DFT results

BiCa₂Sr₂SbO in No. 107 was studied in r2SCAN+rVV10, where its calculated spin-orbit-corrected direct band-gap energy equals 0.79 eV.

Within r2SCAN+rVV10, BaSn2O2(OH)2 in P21/m is found to have a calculated spin-orbit-corrected direct band-gap energy of 2.45 eV.

Within r2SCAN+rVV10, WO₂F₂ in No. 63 is found to have a calculated spin-orbit-corrected direct band-gap energy of 4.25 eV.

Within r2SCAN+rVV10, BaCaAgBi in F-43m is found to have a calculated spin-orbit-corrected direct band-gap energy of 0.54 eV.

UO2F2 in R-3m was studied in r2SCAN+rVV10, where its calculated spin-orbit-corrected direct band-gap energy equals 2.17 eV.

TaScSr₂O₆ in No. 12 was studied in r²SCAN, where its calculated spin-orbit-corrected direct band-gap energy equals 3.97 eV.

RbAu(SeO4)2 in C2/m was studied in r²SCAN, where its calculated spin-orbit-corrected direct band-gap energy equals 1.93 eV.

Within r²SCAN, Al₂Bi₂SrO₇ in No. 155 is found to have a calculated spin-orbit-corrected direct band-gap energy of 3.74 eV.

Within r²SCAN, In₄Sb₂S₉ in No. 165 is found to have a calculated spin-orbit-corrected direct band-gap energy of 1.17 eV.

Within r2SCAN+rVV10, Na₂PtO₆H₆ in No. 147 is found to have a calculated spin-orbit-corrected direct band-gap energy of 3.03 eV.

HfTe₅ in No. 8 was studied in r2SCAN+rVV10, where its calculated spin-orbit-corrected direct band-gap energy equals 0.37 eV. Measurements on HfTe5 (Cmcm) find a band gap of 0.03 eV (single crystal, 185 K, ARPES).

SnAg₂SrSe₄ in No. 23 was studied in r2SCAN+rVV10, where its calculated spin-orbit-corrected direct band-gap energy equals 0.50 eV.